Within DFT (PBEsol), monoclinic ordered Sn0.1Ge0.6Si0.3 (No. 8) (+1.2% axial strain in the [100] direction) is found to have a lattice parameter along the a axis of 13.47 Å, a lattice constant b of 4.008 Å, a c of 9.863 Å, a crystal density of 4.597 g/cc, a nearest-neighbor distance averaged over all atoms of 2.432 Å and a distance from germanium to the closest atom in its first coordination shell of 2.406 Å.

Within optB88-vdW, SrH4O3 (Pmc21) (-1.6% biaxial strain in the (100) plane) is found to have a mean atomic volume of 9 Å^3/atom.

trigonal Se (No. 152) (under biaxial strain of -2% in the (0001) plane) was studied in PBE+D3(BJ), where its lattice parameter along the a axis equals 3.978 Å, its c equals 5.195 Å, its crystal density equals 5.525 g/cc, its nearest-neighbor distance averaged over all atoms equals 2.455 Å, its distance from selenium to the closest atom in its first coordination shell equals 2.455 Å and its distance from selenium to the furthest atom in its first coordination sphere equals 2.455 Å. In the lab, unstrained Se (gray (hexagonal), P3121) shows a = 4.36, c = 4.95 Å. In the lab, unstrained Se (hexagonal (metallic), P3121) shows a density of 4.79 g/cm³.

tetragonal AlBN2 (No. 115) (under biaxial strain of +1% in the (110) plane) was studied in r2SCAN+D3(BJ), where its electron effective mass m* equals 0.40 m₀.

Within LAK, monoclinic Pb2HfSnO6 (No. 12) is found to have an electron effective mass m* of 0.34 m₀.

orthorhombic ordered Na0.5Li0.5C (No. 44) (under biaxial strain of +2% in the (010) plane) was studied in DFT (PBE), where its mean atomic volume equals 16 Å^3/atom.

rhombohedral Sb (No. 166) (under biaxial strain of +1% in the (0001) plane) was studied in RPBE (remark: doubtful: the k-mesh, or the interpolation on it, may be too coarse), where its near-Fermi-level density of states (DOS, window half-width ≈ 0.2 eV) equals 0.065 states/eV per atom.

Within DFT (PBE), TaTiAl2 (I4/mmm) is found to have a lattice parameter along the a axis of 3.999 Å, a c of 8.214 Å, a crystal density of 7.151 g/cc and a nearest-neighbor distance averaged over all atoms of 2.828 Å.

Within DFT (PBE), antiperovskite Mn3PdN (Pm-3m) (remark: not the ground state) is found to have a near-Fermi-level density of states (DOS, window half-width ≈ 0.2 eV) of 0.712 states/eV per atom, a degree of spin polarisation around EF of 30.83 %, a shear modulus (VRH average) of 70.93 GPa, a Young's modulus (Voigt–Reuss–Hill average) of 184.5 GPa, an elastic modulus C11 of 240.8 GPa and an elastic modulus C12 of 110.6 GPa.

rhombohedral RbO3Cl (No. 160) was studied in DFT-LDA, where its mean atomic volume equals 15 Å^3/atom. When it is measured, the volume is 17.51 Å³/atom (diffraction).

Sc2GaAlN4 (Cm) (-1.5% biaxial strain in the (001) plane) was studied in DFT (PBE), where its lattice parameter along the a axis equals 10.07 Å, its lattice constant b equals 3.038 Å, its c equals 5.421 Å, its crystal density equals 4.911 g/cc, its nearest-neighbor distance averaged over all atoms equals 2.100 Å and its distance from nitrogen to the closest atom in its first coordination shell equals 2.053 Å.

Within DFT (PBEsol), tetragonal PbAlS2F (No. 123) is found to have a shear modulus (VRH average) of 59.72 GPa, a Young's modulus (Voigt–Reuss–Hill average) of 147.8 GPa, an elastic modulus C11 of 166.3 GPa, an elastic modulus C12 of 65.32 GPa and an elastic modulus C13 of 45.62 GPa.

tetragonal ordered Sc0.5In0.5N (No. 123) was studied in WC, where its mean atomic volume equals 12 Å^3/atom.

trigonal SnSi2C3 (No. 156) (under biaxial strain of -3% in the (0001) plane) was studied in PBEsol0, where its calculated band gap Eg equals 1.3 eV.

Zr4O7Te (Pmm2) was studied in DFT (PBEsol), where its heat of formation equals -3.0 eV/atom.

delta-NbN was studied in WC, where its mean atomic volume equals 10 Å^3/atom. In the lab, NbN (Fm-3m) shows a volume of 10.50 Å³/atom (diffraction).

orthorhombic In2AlAsSb2 (No. 44) (under biaxial strain of -3% in the (001) plane) was studied in DFT-LDA (remark: doubtful), where its elastic strain energy equals 13.51 meV/atom.

δ′-Ti2N (under biaxial strain of -3% in the (001) plane) was studied in DFT (PBE), where its lattice parameter along the a axis equals 4.024 Å, its c equals 9.029 Å, its crystal density equals 4.986 g/cc, its nearest-neighbor distance averaged over all atoms equals 2.020 Å, its distance from nitrogen to the closest atom in its first coordination shell equals 2.020 Å and its distance from nitrogen to the furthest atom in its first coordination sphere equals 2.076 Å. Measurements on unstrained Ti2N (P42/mnm) find a density of 4.913 g/cm³ (X-ray density). Measurements on unstrained Ti2N (tetragonal ordered, I41/amd) find a = 4.226, c = 8.452 Å (annealed at 800 K).

Within DFT-LDA, monoclinic CuBiCl4 (No. 12) is found to have a lowest optical-branch frequency at the BZ center (negative for an imaginary mode) of -75.17 1/cm.

alpha-Zr (No. 194) was studied in EAM (force field), where its lowest optical-branch frequency at the BZ center (negative for an imaginary mode) equals 86.94 1/cm.

Within DFT (PBEsol), HfZrSi2O8 (I-4m2) (remark: without LO-TO splitting) is found to have a top zone-centre optical mode of 1000 1/cm. As measured, HfZrSi2O8 (alloy, I41/amd) has a highest zone-centre phonon of 1014 cm⁻¹ (Raman spectroscopy).

Within MACE-MPA-0 (machine-learned potential), monoclinic Pt2Ni2GeSi3 (No. 6) is found to have a heat of formation of -0.5 eV/atom.

Within DFT (PBEsol), Hf3ZrO8 (P-4m2) (+1% biaxial strain in the (100) plane) is found to have a mean atomic volume of 11 Å^3/atom.

Ag9InSn2 (P-6m2) (-2.4% biaxial strain in the (11-20) plane) was studied in DFT (PBE), where its near-Fermi-level density of states (DOS, window half-width ≈ 0.4 eV) equals 0.322 states/eV per atom, its elastic strain energy equals 2.030 meV/atom and its average in-plane stress (σxx + σyy)/2 (tensile > 0) equals -1.298 GPa.